SrCu3Mn4O12 (Im-3, cubic) | DFT (PBE) | mean atomic volume: 10 Å3/atom
NbIn7S2 (P-6m2) | r2SCAN meta-GGA | mean atomic volume: 24 Å3/atom
Fe2P2O7 (P-1, triclinic) | r²SCAN+U | mean atomic volume: 11 Å3/atom; vs experiment: volume 11.12 Å³/atom (diffraction)
NaMg2InTe4 (Pc, monoclinic) | r²SCAN+rVV10 | mean atomic volume: 35 Å3/atom
gaspéite (NiCO3) | B3LYP | mean atomic volume: 9 Å3/atom; vs experiment: volume 9.05 Å³/atom (diffraction)
CaLaH5 (P4/mmm) | r²SCANh | mean atomic volume: 12 Å3/atom
As2O3 (R3m, rhombohedral) | HSE06+D3 | mean atomic volume: 18 Å3/atom; vs experiment: As2O3 (P21/c): volume 16.25 Å³/atom (100 K, diffraction)
CsBe4SbAs2 (P4/mmm, tetragonal) | r²SCAN+rVV10 | mean atomic volume: 20 Å3/atom